DFT results

compound	symmetry	system	theory	remark	result	experimental value
ordered BaS0.25Se0.75	Pmmm	-	TASK	-	computed bandgap energy 3.5 eV	-
RbAgC2	P4/mmm	-	MACE-MPA-0 (machine-learned potential)	without LO-TO splitting	highest phonon wavenumber at q = 0 (without LO–TO splitting) 1908 cm⁻¹	highest zone-centre phonon = 1961 cm⁻¹ (powder, Raman)
cesium zinc phosphide Cs4ZnP2	R-3m	-	DFT-HSE06	-	computed bandgap energy 1.5 eV	-
ordered AlAs0.25Sb0.75	R3m	-	MACE-MPA-0 (machine-learned potential)	without LO-TO splitting	highest phonon wavenumber at q = 0 (without LO–TO splitting) 320 cm⁻¹	-
In2Ga2PAs3	R3m	at 2 GPa	DFT-PBEsol	-	mean atomic volume 24 A^3/atom	-
Ca6STeSe4	C2/m	-	HSEsol	-	computed bandgap energy 2.7 eV	-
rubidium sodium niobium oxide RbNa2NbO4	I-42m	-	DFT-PBEsol	-	modulus of rigidity (Hill average) 18.41 GPa; VRH Young's modulus 47.87 GPa; c11 92.55 GPa; c12 26.22 GPa; c13 26.92 GPa	-
rock-salt sodium fluoride	Fm-3m	-	rev-vdW-DF2	-	computed bandgap energy 6.2 eV	band gap = 11.9 eV